DFT results

Crystal  Symmetry  System  Theory  Remark  Volume [Å³/atom]  experiment
Al3B2P3As2  #160  +1.5% equibiaxial strain in (0001)  LDA  -  17.8  -
CuNbO3  C2/m  -1.5% biaxial strain in the (100) plane  PET-MAD-S 1.6 (machine-learned potential)  -  13.3  unstrained CuNbO3 (C2/m): volume = 13.54 Å³/atom (diffraction)
CuAuAgIn  #119  -  AM05  -  16.4  -
CaFI  #129  -  r2SCAN  -  24.9  -
InAl3P2As2  R3m  +2% biaxial strain in the (0001) plane  HSE06  -  23.7  -
TaZnGe2  #123  -  MS1  -  16.1  -
TaNiCo4  #216  -  HSE06  -  12.3  -
Ca3Fe2PbO9  #164  -  HSE06  -  12.6  -
Zr2Se  #194  -  r2SCAN  -  21.9  Zr2Se (Pnnm): volume = 19.91 Å³/atom (diffraction)
CsLi2Sb  #38  -  CAM-B3LYP  -  32.8  -
In2GaAlP4  #156  -  BEEF-vdW  -  23.7  -
Pb2Sn2Se2STe  #47  -  r2SCAN+rVV10  -  28.4  -
AlAg2  I4/mmm  -  r2SCAN+SOC  doubtful: it relaxed to a cell whose proportions differ from the given one's by over 8%  16.4  -
C54 titanium digermanide  -  -  r2SCAN  -  15.8  volume = 15.97 Å³/atom (diffraction)
Ag2CuAl  P4mm  -  TM  -  14.8  -
Cd3Zn2Te5  #119  -  PBEsol  -  31.6  -